{"compound": "InAlSb₂", "space_group": "P-4m2", "system": "(112) slab", "method": "r2SCAN+rVV10", "surface energy [J m-2]": 0.64}
{"compound": "RuPt", "space_group": "P4/mmm", "system": "(104) slab", "method": "r²SCAN", "surface energy [J m-2]": 2.20}
{"compound": "LiSrAlN₂", "space_group": "P2₁/c", "method": "an estimate of Ce³⁺'s light (PBEsol ΔSCF and a learned potential's force constants)", "estimated Stokes shift of the Ce³⁺ emission [eV]": 0.22, "estimated spectral width of each of the two luminescence bands of trivalent cerium at 300 K [meV]": 200}
{"compound": "La3ReO6Cl3", "space_group": "P63/m", "system": "(10-10) surface", "method": "r2SCAN+rVV10", "surface energy [J m-2]": 0.70}
{"compound": "Ba₂Ca₂MgSi₂N₆", "space_group": "C2/c", "method": "an estimate of Ce³⁺'s light (r2SCAN+U ΔSCF and a learned potential's force constants, scaled to measurement)", "predicted energy of the 5d–4f luminescence of Ce³⁺ [eV]": 1.35}
{"compound": "AuHf₃N₂", "space_group": "P6₃/mmc", "method": "r²SCAN", "density ρ [g/cc]": 14.59, "energy relative to competing phases [meV atom⁻¹]": 99, "cohesive energy [eV per atom]": 6.74, "total density of states (TDOS) at E_F [per eV per atom]": 0.55}
{"compound": "KAgTe", "space_group": "P6₃/mmc", "method": "r2SCAN+rVV10", "compression modulus [GPa]": 29}
{"compound": "Ta₂Sb₃Se₂S₂", "space_group": "P-1", "method": "r2SCAN+D4", "V/N [Å³ per atom]": 25.2}